Computed values

[r²SCAN] magnesium zirconium nitride MgZr6N (P-1), (010)-oriented surface: γ_surf = 1.4 J/m2
[r²SCAN] BaSeF (Cmce): incompressibility = 48 GPa
[r2SCAN+rVV10] CuTlAs (P4/nmm), (001) surface: work function Φ = 3.5 eV
[r²SCAN] Zr3CN2(10-12) surface (P-3m1): γ_surf = 1.6 J/m2
[r²SCAN] Ga16MoSi15O48 (P312), (110) surface: γ_surf = 1.2 J/m2
[HSE06] CdGe2O5 (Cmcm): net magnetization = 0.0 Bohr magnetons per atom
[r²SCAN] Cu3BS4(111) surface (I-42m): γ_surf = 0.6 J/m2
[r²SCAN] Er-Pt-Cu compound ErPt2Cu (P4/mmm): crystallographic density D_x = 15.84 g/cc, energy relative to the most stable decomposition products = -1 meV per atom, D(E_F) = 0.15 per eV per atom
[r2SCAN+rVV10] sodium indium telluride NaInTe2 (I4/mcm), (110)-oriented surface: γ_surf = 0.3 J/m2
[r²SCAN] Ca-Pd-Cu compound CaPd2Cu3 (P6/mmm), (21-30)-oriented surface: γ_surf = 1.4 J/m2
[HISS] stannite-type CuZn2InSe4: calculated E_g (HISS) = 1.91 eV, calculated HISS minimum direct gap minus fundamental gap = 0.00 eV
[r²SCAN] orthorhombic CaZrO3: crystallographic density D_x = 4.62 g/cc, energy relative to the most stable decomposition products = -20 meV per atom, cohesive energy (E_coh) = 6.85 eV per atom [lab value: density = 4.621 g/cm³ (perovskite type, X-ray cell volume)]
[the study of adsorption in HSE06+D4 (starting from r2SCAN's structures)] iridium silicide Ir3Si5 (P2_1/c), (10-1)-oriented surface: adsorption energy ΔE_H calculated with HSE06+D4 = -0.78 eV
[the study of doping limits (r2SCAN, against HSE06's band edges)] Sr5Ge2N6 (C2/c): upper limit of the Fermi level under n-type doping, measured down from the CBM = -0.37 eV, p-type doping limit above the VBM = 0.93 eV, lower of the n-type and p-type doping limits = -0.37 eV
[r²SCAN] silver rhodium sulfide AgRhS2 (R3m): crystallographic density D_x = 6.28 g/cc, energy relative to the most stable decomposition products = 38 meV per atom, cohesive energy (E_coh) = 3.98 eV per atom
[r2SCAN+rVV10] iridium fluoride IrF3 (R-3c): ΔE_f = -1.6 eV per atom [lab value: formation enthalpy = -1013 kJ/mol for Ir2F6, or -1.312 eV/atom (0 K)]